Compound, Symmetry, Functional, Result, measured
monoclinic YNbO4, P21, HSE06+D3(BJ)-ATM, computed band gap 4.09 eV, "YNbO4 (monoclinic fergusonite, C2/c): band gap = 4.55 eV (powder, UV-vis diffuse reflectance)"
rhombohedral GeBi2Te4, R3m, rVV10, V/N 34.1 Å^3/atom, GeBi2Te4 (R-3m): volume = 29.61 Å³/atom (diffraction)